Compound; Space group; Case; Theory; Remark; Result; observed
CaSnZn; Cmcm; -; PET-OMat-S (machine-learned potential); -; atomic volume 24.9 A^3/atom; CaSnZn (P63mc): volume = 23.86 Å³/atom (diffraction)
AlFe₈; I4/mmm; neutral hydrogen interstitial defect, cell size N_atoms = 27; BLYP; -; "density of states within about 0.4 eV of the Fermi energy 1.004 states/eV per atom; spin polarisation near the Fermi level -0.78 %; M_tot per cell 50.3 μB; largest local magnetic moment (spin contribution) 2.250 μB"; -
InSb-IV; Cmcm; Hf substituting for In (site 1 of 2), 1 in 12; r²SCAN; -; density of states within about 0.4 eV of the Fermi energy 0.371 states/eV per atom; -
In₂N₃Sc; P3m1; (112̄0)-oriented surface, t_film = 5.2 Å; r²SCAN; -; ionization potential (IP) 4.63 eV; -
Au₅Ca₄Si₃; Cm; neutral calcium monovacancy (next to 6 Au, 4 Ca and 6 Si), 36 atoms per supercell, pure elements as reference; GGA-PBEsol; -; formation enthalpy 2.93 eV; -
Al₄Ga₃InN₈; P1; neutral interstitial indium, cell size N_atoms = 32; SCAN+rVV10; -; "M_tot per cell 1 μB; largest local magnetic moment (spin contribution) 0.112 μB"; -
Al₃As₃GaSb; Amm2; -; MACE-MPA-0 (machine-learned potential); -; bulk modulus B 66 GPa; -
Pt₃Rh₂; I4/mmm; (110)-oriented surface, t_film = 7.7 Å; r2SCAN+SOC; doubtful: it includes the strain energy of another functional's geometry; surface energy γ 2.26 J/m²; -
F₆Fr₂LuRb; Fm3̄m; (110)-oriented surface, t_film = 6.8 Å; r²SCAN; -; ionization potential (IP) 6.33 eV; -
Hf₄Se₁₀Zr; C2/m; -; rVV10; -; calculated band gap 0.38 eV; -
Ba₂FeHfO₆; Fm3̄m; -; HSE; -; "density of states within about 0.4 eV of the Fermi energy 0.129 states/eV per atom; spin polarisation near the Fermi level 99.47 %; largest local magnetic moment (spin contribution) 3.780 μB"; -
Au₃CaY₂; P4/mmm; nickel-on-gold substitution (14-fold site), 1-in-12 replacement; optB88-vdW; -; density of states within about 0.4 eV of the Fermi energy 0.632 states/eV per atom; -
NbWS4; P1; neutral W-on-Nb antisite, 36-atom cell; rev-vdW-DF2; -; density of states within about 0.4 eV of the Fermi energy 0.395 states/eV per atom; -
Ge₆NiY₂; Amm2; (010)-oriented surface, t_film = 5.9 Å; HSE; -; calculated band gap 0.00 eV; -
HfIn₂O₅; Cmcm; (001)-oriented surface, t_film = 10.7 Å; HISS+SOC; -; E_vac − E_CBM 3.03 eV; -
HSe₂Ta; Cm; -; PET-MAD-S 1.6+D3(BJ) (machine-learned potential); -; atomic volume 16.8 A^3/atom; -